Compound, Space group, Case, Functional, Remark, V/N [Å³/atom], measured
CdZn3Se2Te2, Pm, -, DFT-LDA, -, 25.6, -
Nb₂ZrHfO₈, P4̄m2, -2% (001) biaxial strain, PET-MAD-S 1.6 (machine-learned potential), -, 10.5, -
Li₂H₂PCl, Pm, -, DFT (PBE), -, 14.9, -
PbGe7, P3m1, -, GFN1-xTB (tight binding), -, 26.2, -
BiCsF₄, R3̄m, -, DFT (PBEsol), -, 19.5, -
WMo₃S₈, Imm2, +1% uniaxial strain parallel to [100], GFN1-xTB (tight binding), doubtful: it relaxed to a cell whose proportions differ from the given one's by over 8%, 17.7, -
Sn₂SSe, P4/nmm, -, DFT (PBEsol), -, 25.0, -
MoTa, Cmmm, +1.6% (001) biaxial strain, MACE-MPA-0 (machine-learned potential), -, 17.1, -
GaIn₅As₆, Cm, +2.4% (001) biaxial strain, MACE-MPA-0 (machine-learned potential), -, 29.7, -
LiNbO3-type FeInO₃, R3c, +2% (112̄0) biaxial strain, r2SCAN meta-GGA, not the ground state, 11.7, "unstrained FeInO3 (P63/mmc): volume = 11.67 Å³/atom (296 K, diffraction)"
RhCoAl2, Fm-3m, -, DFT (PBEsol), -, 12.4, -
ZrNiGe2Si2, F222, -, DFT-LDA, -, 15.1, -
Co₃Fe, Pmmm, +2% uniaxial strain parallel to [010], EAM (force field), -, 11.3, -
sodium zinc orthosilicate (Na₂ZnSiO₄), Pc, -2.4% (001) biaxial strain, r2SCAN meta-GGA, -, 12.2, unstrained Na2ZnSiO4 (Pc): volume = 12.51 Å³/atom (diffraction)
anti-CdI2-type dititanium oxide, P3̄m1, +1.5% (0001) biaxial strain, DFT (PBEsol), -, 12.1, -
Al2NP, P3m1, +2% biaxial strain in the (0001) plane, PET-OMat-S (machine-learned potential), -, 15.7, -